Computed values

With DFT-HSE06, we obtain for the SnAu3Ag(110) surface (No. 15) (9.1 Å film) an E_vac − EF of 4.63 eV. With SOGGA, we obtain for the RhRu5(11-20) surface (No. 187) (6.7 Å film) an E_vac − EF of 4.51 eV. Calculations on a (001) thin film of Au2Ni (about 13 Å thick, with Cu for the outermost Au) with DFT-PBEsol yield an E_vac − EF of 4.65 eV. Calculations on the TiScN(010) surface (No. 62) (9.4 Å film) with DFT (LDA) yield an E_vac − EF of 3.01 eV. With DFT (LDA), we obtain for the (10-10) surface of La3AgAl3Ge2 (P-62m) (6.3 Å film) an E_vac − EF of 2.77 eV. Calculations on the lithium monophosphide(010) surface (No. 14) (7.4 Å film) with HLE17 yield an E_vac − EF of 5.10 eV. With DFT (LDA), we obtain for the (11-20) surface of Ru7Co (P-6m2) (6.7 Å film) an E_vac − EF of 4.50 eV. With DFT-r2SCAN, we obtain for a (11-20) slab of potassium hexafluoroplatinate(V) (No. 166) (3.8 Å film) an E_vac − EF of 8.43 eV. Calculations on the dihafnium nitride(001) surface (No. 58) (9.6 Å film) with LDA+SOC yield an E_vac − EF of 3.53 eV. With rev-vdW-DF2, we obtain for the ZrY5Sb6(010) surface (No. 12) (6.4 Å film) an E_vac − EF of 3.75 eV. Calculations on the Co2ScBSi(100) surface (No. 107) (5.4 Å film) with vdW-DF2 yield an E_vac − EF of 4.13 eV. Calculations on the InCu(100) surface (No. 87) (4.7 Å film) with r2SCAN+SOC yield an E_vac − EF of 4.25 eV. Calculations on a sheet of FeCuO (P4/nmm) (2 layers) with MVS (remark: not the ground state) yield an E_vac − EF of 4.13 eV. Calculations on the CoFe3Mn(100) surface (No. 44) (6.0 Å film) with DFT (LDA) (remark: doubtful) yield an E_vac − EF of 4.50 eV. With DFT-r2SCAN, we obtain for the Al2CrNb3C2(11-20) surface (No. 156) (6.1 Å film) (remark: doubtful) an E_vac − EF of 3.66 eV. Calculations on the CoRuZrSc(110) surface (No. 216) (6.7 Å film) with DFT-r2SCAN yield an E_vac − EF of 4.20 eV. With HISS, we obtain for the (010) surface of Pt5NiGe3 (Amm2) (11.5 Å film) an E_vac − EF of 5.12 eV. With HISS, we obtain for the Cu4Pd5W(110) surface (No. 123) (5.9 Å film) an E_vac − EF of 4.82 eV. With DFT-HSE06, we obtain for the RhScGe(010) surface (No. 62) (8.2 Å film) an E_vac − EF of 3.98 eV. With DFT-HSE06, we obtain for the ZnTi2Ge3(010) surface (No. 38) (9.1 Å film) an E_vac − EF of 4.60 eV. Calculations on the NiTa2Si2(001) surface (No. 12) (8.0 Å film) with DFT-HSE06 yield an E_vac − EF of 4.07 eV. Calculations on the Al4RhLa2Ge2(100) surface (No. 139) (6.4 Å film) with N12 yield an E_vac − EF of 3.39 eV. Calculations on the Al2GaLa2Ge(11-20) surface (No. 187) (6.5 Å film) with r2SCAN+SOC yield an E_vac − EF of 3.75 eV. Calculations on the (11-20) surface of Y2Cu2GeSn (P3m1) (8.7 Å film) with HISS yield an E_vac − EF of 3.62 eV. With DFT-PBEsol, we obtain for the (001) surface of Sr2TcO4 (I4/mmm) (12.8 Å film) an E_vac − EF of 2.05 eV. Calculations on the (001) surface of marcasite-type NiSe2 (Pnnm) (9.1 Å film) with vdW-DF-cx yield an E_vac − EF of 5.00 eV. Calculations on the AgSrBa2(010) surface (No. 62) (5.5 Å film) with DFT-HSE06 yield an E_vac − EF of 2.25 eV. With DFT-PBEsol, we obtain for the Mg4Ca3(101) surface (No. 139) (3.7 Å film) an E_vac − EF of 3.04 eV. Calculations on the (100) surface of ScRh2Si2 (I4/mmm) (3.9 Å film) with DFT-PBEsol yield an E_vac − EF of 4.69 eV. Calculations on the diyttrium carbide(11-20) surface (No. 164) (7.1 Å film) with DFT-PBEsol yield an E_vac − EF of 2.78 eV. When Y2C (R-3m) is measured, the work function is 2.9 eV (polycrystal, photoelectron spectroscopy). Calculations on a (0001) thin film of rhodium metal (about 13 Å thick, with Ru for the outermost Rh) with DFT-PBEsol yield an E_vac − EF of 5.27 eV. Calculations on the Ti4SiC2As(11-20) surface (No. 187) (6.2 Å film) with DFT (LDA) yield an E_vac − EF of 3.44 eV.